Y2HfN3 (P-3m1); DFT (r2SCAN); ΔHf -2.0 eV atom⁻¹
MgIn2GeN4 (I-42m); hybrid DFT (HSE06); computed smallest direct gap 1.99 eV; computed band gap including spin-orbit coupling 1.98 eV; ρ_calc 5.88 g/cm3; energy relative to competing phases 79 meV atom⁻¹
Ni5ZrO4(BO3)2 (Pnma); r²SCAN+U, at 300 K; conduction-band density of states effective mass 10.18 mₑ; DOS effective mass md* for holes 4.68 mₑ
Co3Ga2 (P4/mmm); DFT (r2SCAN); charge-current spin polarization Pj (majority spin positive) 35 %; ħω_p (minimum over directions) 2.65 eV; highest Drude plasma frequency along any direction 4.91 eV; ρ × λ 12.8 10⁻¹⁶ Ω m²; best-axis resistivity scaling figure of merit ρ0 × λ 9.6 10⁻¹⁶ Ω m²; ρλ figure of merit along the least favorable axis 40.6 10⁻¹⁶ Ω m²
CuMnVO4 (Cmcm); DFT (r2SCAN); computed band gap 1.3 eV
Ti7Ta8SnC16 (P-1); DFT (r2SCAN); ρ_calc 10.03 g/cm3; energy relative to competing phases 153 meV atom⁻¹; atomisation energy per atom 7.61 eV atom⁻¹; density of states at the Fermi energy 0.29 per eV per atom
BaMg2Sb2 (P-3m1); HSE06 with spin-orbit coupling where it matters, at 300 K; valence-band DOS effective mass md* from HSE06 0.40 mₑ
Mg2FeIr5B2 (P4/mbm); r²SCAN+rVV10; surface energy for the energetically favored orientation and termination 2.37 J/m2
ScMnPt2 (P4/mmm); DFT (r2SCAN); B0 164 GPa
La3HgBr3 (Pm-3m); r²SCAN+rVV10; ΔHf -1.5 eV atom⁻¹
KNF5(111) slab (P-1); DFT (r2SCAN); surface energy 0.2 J/m2
Hf3Te4 (C2/m), (101) surface; DFT (r2SCAN); surface energy 0.2 J/m2
Mg3ZnSe4 (P-43m); DFT (r2SCAN); V/N 25 Å³ per atom
NaSr5Tl6(121) slab (Immm); DFT (r2SCAN); surface energy 0.6 J/m2
Ni9InSb2 (P4/mmm); DFT (r2SCAN); average energy of a set of vacancies 1.09 eV
full-Heusler Co2MnGe(210) slab; RPBE; surface energy 1.9 J/m2
Sc5Se8 (C2/m); r²SCAN+rVV10 (remark: with most of the surface rearranged); particle elongation (Gibbs–Wulff construction) 1.03; Wulff shape flatness 1.08; Wulff area ratio A_{hkl}/A_total for the dominant form 20 %; weighted surface energy of the Wulff shape 0.587 J/m2; ΔEf (5 nm particle) -1.709 eV atom⁻¹; particle sphericity from the Wulff construction 0.95
NiRhAs6 (C2/m); r²SCAN+rVV10; shear modulus of elasticity 68 GPa; elastic modulus (E) 171 GPa
WGeAs (C2/m); DFT (r2SCAN); V/N 17 Å³ per atom
Zr2SnO6 (C2/m); r²SCAN+U; ΔHf -3.1 eV atom⁻¹
Cs3Tb2Br9(10-11) slab (R-3c); r²SCAN+rVV10; surface energy 0.2 J/m2
PbZn15Ge16O48 (R3); r²SCANh; computed band gap including spin-orbit coupling 2.42 eV; ρ_calc 6.48 g/cm3; energy relative to competing phases 48 meV atom⁻¹
Al2WO6 (P-31m), Br_{O} center; the study of a defect in HSE06 (with r²SCAN's lattice and size correction); donor level below the CBM (HSE06) 0.80 eV; deepest defect energy level above the VBM or below the CBM, whichever is closer (DFT-HSE06) 0.80 eV
Ba2MnZn2As2O2(118) slab (I4/mmm); DFT (r2SCAN); electron work function 2.8 eV
Cr2Ir (Fd-3m), (211) surface, no spin; DFT (r2SCAN); surface energy 3.4 J/m2
YPd5Te (P4/mmm); DFT (r2SCAN); shear modulus of elasticity 35 GPa; elastic modulus (E) 96 GPa
Sn2OF2(110) slab (C2/m); the study of adsorption in HSE06+D4 (starting from r²SCAN+rVV10's structures); E_ads(H) from HSE06+D4 1.02 eV
mullite-type Bi2Al4O9, Zn_{Bi} center; r²SCAN, against HSE06's band edges; EA − EV 0.99 eV; deepest defect level measured from the nearest band edge 0.99 eV
ZrGe2O6(10-11) slab (P-31m); r²SCAN+rVV10; ionisation energy 7.4 eV
ErFeO3 (Pnma); DFT (r2SCAN); shear modulus of elasticity 90 GPa; elastic modulus (E) 235 GPa
MgPd12Cd3 (Im-3m); DFT (r2SCAN); ΔHf -0.3 eV atom⁻¹
Ba2ZnTeO6 (Fm-3m); r²SCAN+rVV10; computed band gap 1.6 eV [observed: Ba2ZnTeO6 (12-layer polytype, R-3m): band gap = 3.52 eV (powder, UV-visible absorption)]